Computed values

PBEsol predicts that HfTiSiGe (space group Pmmm) has a mean Hf–neighbor distance (12 nearest neighbors) of 2.862 angstrom.
PBE predicts that Li2CdSiO4 (space group Pmm2) (remark: doubtful: it includes the strain energy of another functional's geometry) has a ΔEf of -1.9 eV atom⁻¹.
r2SCAN predicts that a S_Sb center (next to 1 Cd and 3 Sn) in CdSnSb₂ (space group R3m) (on 1 of 14 sublattice sites) has a DOS within ~0.4 eV of EF of 0.260 states/eV per atom.
PBEsol predicts that NiAsP (space group Pca21) has a DOS within ~0.4 eV of EF of 0.222 states/eV per atom.
PBEsol predicts that Ba3SiO5 (space group I4/mcm) has a lattice parameter a of 7.220 angstrom and a c of 11.22 angstrom. Experiment gives Ba3SiO5 (I4/mcm) a = 7.302, c = 11.218 Å (diffraction).
LAK gives GeSi₁₅ (space group Cm) a calculated widest DOS gap near the Fermi level EF of 0.647 eV and a calculated E_LUMO − E_HOMO of 0.647 eV.
SCAN gives a Se_I center in KIF₄ (potassium tetrafluoroiodate) (space group Fmmm) (on 1 of 4 sublattice sites) a total spin magnetic moment of the cell of 1 μ_B and a largest local magnetic moment (spin contribution) of 0.525 μ_B.
PBEsol gives Ni₂GeSi (space group P2₁) a lattice parameter a of 4.581 angstrom, a cell length b of 4.519 angstrom, a c of 4.604 angstrom, a D_calc of 7.601 g/cm^3, a ⟨dNN⟩ of 2.359 angstrom and an interaxial angle β in the conventional cell of 91.42 deg.